Calculated properties

Compound, Symmetry, Case, Functional, Remark, Result, measured
SnVS4, P-3m1, [1-100] axis strained uniaxially by -2%, PBE+D3(BJ), doubtful, "near-Fermi-level density of states (DOS, window half-width ≈ 0.2 eV) 0.261 states/eV per atom; degree of spin polarisation around E_F 91.43 %", -
IrPtSi2, Pmn2_1, "+2% equibiaxial strain in (001), other strain components zero", PBE, -, calculated band gap E_g 0.00 eV, -
NiMnInAl, P4/mmm, "biaxial ε_∥ = +3%, (001) plane", PBEsol, -, "near-Fermi-level density of states (DOS, window half-width ≈ 0.2 eV) 0.581 states/eV per atom; degree of spin polarisation around E_F -1.49 %; maximum site-projected spin moment 2.590 Bohr magnetons; strain-induced change in total energy 10.15 meV/atom; mean in-plane normal stress in the tension-positive convention 3.859 GPa", -
CuCoZrAs, I4_1/amd, -, PBE, -, net magnetic moment μ 0.29 μ_B/atom, -
Zn2AuCuGe2, R3m, -, PBE, -, calculated band gap E_g 0.00 eV, -
Co2CuGe2, Pmma, -, PBE, -, maximum first-shell bond length around germanium 2.654 Å, -
GeSnSSe, R3m, -, SevenNet-l3i5 (machine-learned potential), -, cell volume per atom 25.1 Å³/atom, -
ZnCuMgO3, P3m1, -, MACE-MPA-0 (machine-learned potential), -, cell volume per atom 12.2 Å³/atom, -
RbOH, Cmcm, "+2% biaxial strain in the (001) plane, other dimensions held", PBE0@PBE, -, calculated minimum direct band gap 5.281 eV, -
VNb2N3, P-3m1, 3 GPa, PBEsol, -, "near-Fermi-level density of states (DOS, window half-width ≈ 0.2 eV) 0.592 states/eV per atom", -
Ti4C3N, R-3m, -, PBE, -, cell volume per atom 10.1 Å³/atom, -
NbAs, I4_1md, [100] axis strained uniaxially by +3%, PBEsol, -, cell volume per atom 17.3 Å³/atom, unstrained NbAs (I41md): volume 17.39 Å³/atom (diffraction)
AlB2-type NbB2, P6/mmm, -, LDA, -, minimum optical phonon frequency ω_min at the Γ point (imaginary modes negative) 437.0 cm⁻¹, -
TiZrHf2Si4, Pm, "biaxial ε_∥ = +3%, (001) plane", PET-MAD-S 1.6 (machine-learned potential), -, cell volume per atom 17.2 Å³/atom, -
PdAg2GeO4, I-4m2, -, PBEsol, -, density 7.931 g/cm3; average nearest-neighbour interatomic distance 2.024 Å; lattice constant a 4.538 Å; length of lattice vector c 9.331 Å; avg. NN distance at the Ge site (2 neighbors) 1.791 Å, -
9R Li, -, -, PBEsol, doubtful, minimum optical phonon frequency ω_min at the Γ point (imaginary modes negative) 91.26 cm⁻¹, -